Calculated properties

W4SeS7 [R3m], (0001)-plane biaxial strain: +1%
functional: HSE06@PBE
calculated smallest valence-to-conduction band gap at the same k-point: 2.135 eV

HfMgK2O4 [C2/m], ε_[001] = +2%, uniaxial
functional: PBE0@PBE
calculated band gap Eg: 6.41 eV

SnTaS2Se2, isolated sheet, under an in-plane biaxial strain of +1.6%
functional: MS2
remark: doubtful
work function Φ: 5.27 eV

Cs2TiCl6 [Fm-3m], at 6 GPa
functional: PET-OMat-S+D3(BJ) (machine-learned potential)
lowest ω_opt(Γ) (< 0 if imaginary): 72.62 cm-1

SnHfTe2Se2 [C2], ε_[100] = +1.5%, uniaxial
functional: r2SCAN meta-GGA
longest center-to-vertex distance in the Hf coordination polyhedron: 2.747 Å

Au2GeO2 [C2/c]
functional: DFT (PBE)
lowest ω_opt(Γ) (< 0 if imaginary): 25.02 cm-1

HgSnSeTe [Pm]
functional: rVV10
remark: doubtful: the k-mesh, or the interpolation on it, may be too coarse
DOS within ~0.2 eV of EF: 0.433 states/eV per atom

iron monosilicide [P6_3/mmc]
functional: MACE-MPA-0 (machine-learned potential)
formation energy: 0.22 eV atom⁻¹
lab value: FeSi (P213): formation enthalpy = -80.3 kJ/mol (298 K)

Sn2WZrSe4S4 [C2/m], (100)-plane biaxial strain: -0.75%
functional: DFT-LDA
atomic volume: 23.4 Å³/atom

CrAg2NaF6 [P2_1/c]
functional: PBE+U
atomic volume: 14.0 Å³/atom

CuAu-ordered Ga2PAs [P-4m2], +0.5% biaxial strain in the (001) plane
functional: GW (G0W0@PBE)
calculated band gap Eg: 1.24 eV
lab value: unstrained Ga2PAs (alloy, F-43m): band gap = 2.0 eV (300 K)

NbZrPbNaO6 [F-43m]
functional: HSE06@PBE
calculated band gap Eg: 4.49 eV

Al3ScO6 [R3]
functional: MACE-MPA-0+D3(BJ) (machine-learned potential)
elastic stiffness constant C44: 112.4 GPa
VRH Poisson's ratio: 0.268
longitudinal wave velocity of the polycrystalline aggregate: 9.612 km s⁻¹
vt (polycrystal): 5.415 km s⁻¹
elastic-constant Debye temperature TD: 854.3 K

Bi2Pd2Ba [P4/mmm]
functional: vdW-DF-C09
remark: without LO-TO splitting
highest optical phonon frequency at Γ: 172 cm-1

GeBiSb3S7 [P3m1]
functional: LDA (VWN)
me*: 0.22 mₑ

L11 CuNi
functional: DFT (PBE)
lowest ω_opt(Γ) (< 0 if imaginary): 125.4 cm-1